Formula; Space group; Case; Functional; Remark; Result; lab value
LaBiAl2O6; R32; shear strain of +2.25% between the [1-100] and [0001] directions; WC; doubtful: the cells may differ in a second way, such as a distortion that only some of them made, so their differences needn't come from the stated change; conduction-band effective mass 0.33 m_e; -
Cu4OCl2; I4/mmm; at 9 GPa; GGA-PBEsol; -; relative volume change -8.957 %; -
BiSbS3; R3m; -; r2SCAN+D3(BJ); -; ΔHf -0.4 eV/atom; -
InCuO; Cmme; -; revTPSS; -; electronic density of states near the Fermi level (within about 0.4 eV) 0.165 states/eV per atom; -
SiGeO4; P21/c; +1.5% biaxial strain in the (001) plane; GGA-PBE; -; calculated Eg^dir 2.461 eV; -
Ag2PdBr4; P4/mmm; -; GGA-PBEsol; -; calculated Eg^dir 0.579 eV; -
Li7TaAs4; C2/c; -; DFT-LDA; -; conduction-band effective mass 0.73 m_e; -
TaWMoRu; F-43m; (001) in-plane biaxial strain of +1%; MACE-MPA-0 (machine-learned potential); -; volume per atom 16 Å³ per atom; -
ordered Ge0.25Si0.75O2; P2/m; -; PBE+D3(BJ); -; conduction-band effective mass 0.47 m_e; -
skutterudite LaOs4Sb12; -; at a pressure of 8 GPa; DFT-LDA; -; calculated E_gap 0.0 eV; LaOs4Sb12 (Im-3) at ambient pressure: band gap 0 eV (a metal, no gap)
MoSeS; P-3m1; (0001) in-plane biaxial strain of +1.2%; GFN1-xTB (tight binding); doubtful: it relaxed to a cell whose proportions differ from the given one's by over 8%; "E_strain 2.861 meV per atom; average of the two in-plane principal stresses (tension taken as positive) 1.947 GPa"; -
half-Heusler TiCoSb; F-43m; -1.2% biaxial strain in the (111) plane; GGA-PBE; -; "lowest optical phonon frequency at Γ (imaginary shown as negative) 231.0 cm-1; mean electronic dielectric constant ε∞ 20.21; isotropically averaged refractive index n(λ → ∞) 4.495"; -
ThCr2Si2-type BaNi2As2; -; (001) in-plane biaxial strain of +1.5%; MACE-MPA-0 (machine-learned potential); -; "E_strain 2.213 meV per atom; average of the two in-plane principal stresses (tension taken as positive) 1.187 GPa"; -
In4Ga2P3As3; Cm; (001) in-plane biaxial strain of +3%; HSE; doubtful: the step to a band edge, which was taken from another method's bands, may not hold here; calculated Eg^dir 0.687 eV; -
ordered Ge0.7Si0.3; R3m; -; HSE; -; calculated Eg^dir 1.095 eV; -
TiAlI6; R3; -; DFT-LDA; -; ΔHf -1.2 eV/atom; -
altaite (PbTe); -; (110) in-plane biaxial strain of -0.5%; rev-vdW-DF2; -; "E_strain 0.446 meV per atom; average of the two in-plane principal stresses (tension taken as positive) -0.396 GPa"; -
Ni3Au3Sn2; Pmm2; -; optB88-vdW; -; volume per atom 17 Å³ per atom; -
K2SbNbO6; Fm-3m; -; GGA-PBE; -; "density 4.971 g cm⁻³; ⟨dNN⟩ 2.172 Å; lattice constant a 8.039 Å; ⟨dNN⟩ (Sb site, 6-fold coordination) 2.018 Å"; -
Zr2Nb3N5; P-6m2; -; GGA-PBE; doubtful: it includes the strain energy of another functional's geometry; ΔHf -1.4 eV/atom; -
WTiS3Se; P3m1; -; WC; -; electronic density of states near the Fermi level (within about 0.2 eV) 0.280 states/eV per atom; -
CrNbCN; R3m; -; GGA-PBE; -; "average Fermi velocity 4.023 10⁵ m/s; highest spin magnetic moment among all atomic sites 2.094 μ_B"; -
K2MnCoF6; P4/mmm; under uniaxial strain of +1.6% in the [100] direction; PET-OMat-S (machine-learned potential); not the ground state; "E_strain 1.047 meV per atom; σ (uniaxial, tension positive) 1.393 GPa"; -
InGaO2; R3m; -; r²SCAN; -; calculated E_gap 0.0 eV; -